Calculated properties

crystal  symmetry  case  measured  method  remark  result
(111) face-centered cubic Pd surface  -  8.9 Å thick layer  -  DFT (PBEsol)  -  density of states within about 0.2 eV of the Fermi level 2.223 states/eV per atom
YScAl2N4  R-3m, #166  -  -  DFT (PBE)  doubtful: it includes the strain energy of another functional's geometry  energy of formation -1.39 eV/atom
(0001) Y2O3 surface  R-3c, #167  5.1 Å thick layer  Y2O3 (cubic, Ia-3): mean surface energy 1.66 J/m² (surface enthalpy)  PET-MAD-S 1.6 (machine-learned potential)  -  surface energy 1.55 J/m2
(11-20) ordered In0.5Ga0.5As surface  R3m, #160  10.6 Å thick layer  -  PBE+D3(BJ)  -  electron affinity 3.99 eV
Ti2VMoN2  Imm2  (100) surface, 6.0 Å film  -  DFT (r2SCAN)  -  surface energy 2.04 J/m2
Nb2CAs MAX phase  P63/mmc  neutral C vacancy, 32-atom cell  -  rSCAN  -  density of states within about 0.4 eV of the Fermi level 0.331 states/eV per atom
ordered Zn0.5Cd0.5Se  P3m1, #156  -  Zn0.5Cd0.5Se (alloy, F-43m): band gap 2.1 eV (experimental value quoted from Adachi's 2009 compilation)  DFT (r2SCAN)  -  calculated widest gap near the Fermi level 1.127 eV; calculated gap between filled and empty levels 1.127 eV
RuNiGe2  P2_1, #4  -  -  DFT (PBE)  doubtful  density of states within about 0.2 eV of the Fermi level 0.208 states/eV per atom
rutile GeO2  P42/mnm  (100) surface, 4.4 Å film  -  RPBE  doubtful: it includes the strain energy of another functional's geometry  surface energy 0.40 J/m2
(11-20) AlVC2 surface  R3m, #160  8.1 Å thick layer  -  DFT (PBEsol)  -  mean distance to the nearest neighbour 1.868 Å; distance between the film's outermost nuclei 6.568 Å; shortest distance between two atoms 1.769 Å
HfSn2Te4SSe  -  2D form  -  CHGNet 0.3.0 (machine-learned potential)  -  energy of mixing from HfSn2S5Se and HfSn2Te5Se as such sheets 24.76 meV/atom
cubic BaZrO3  -  -  band gap 5.3 eV (cubic perovskite)  HSE06@PBE  -  calculated widest gap near the Fermi level 5.100 eV; calculated gap between filled and empty levels 5.100 eV
BiSbSeTe2  P2_1/m, #11  -  -  r2SCAN+D3(BJ)  -  energy of formation -0.27 eV/atom
(100) Sc3In2GaN6 surface  C2/m, #12  14.5 Å thick layer  -  DFT (r2SCAN)  -  ionization energy 4.14 eV
In2Al3As5  R3m  (11-20) surface, 4.1 Å film  -  DFT (LDA)  -  ionization energy 5.52 eV
H2NiO2  P-3m1  sheet, 3 layers  -  PW91  -  ionization energy 2.45 eV
(11-20) PbSnSSe surface  R3m, #160  8.4 Å thick layer  -  DFT (PBEsol)  -  surface energy 0.30 J/m2
InGaMgO4  R3m  (11-20) surface, 8.5 Å film  -  DFT (LDA)  -  ionization energy 6.20 eV
CdMnBr4  -  2D form  -  WC  -  calculated band gap 1.80 eV
MoS2  Cm, #8  -  MoS2 (R3m): volume 17.73 Å³/atom (diffraction)  GFN1-xTB (tight binding)  doubtful: it relaxed to a cell whose proportions differ from the given one's by over 8%  volume 17.8 Å³/atom
(10-10) AuAg surface  R-3m, #166  6.8 Å thick layer  -  DFT (PBEsol)  -  work function 4.92 eV
(100) ZrTiGe2Si2 surface  C2, #5  6.5 Å thick layer  -  DFT (PBEsol)  -  mean distance to the nearest neighbour 2.585 Å; distance between the film's outermost nuclei 4.647 Å; shortest distance between two atoms 2.505 Å
Sc2ZnGeO6  R3, #146  neutral scandium vacancy defect (site 2 of 2), periodic cell with 40 atoms  -  DFT (PBE)  -  largest spin moment on one atom 0.463 μB
Y2TaSbO8  P2, #3  -  -  MACE-MPA-0+D3(BJ) (machine-learned potential)  -  energy of formation -3.06 eV/atom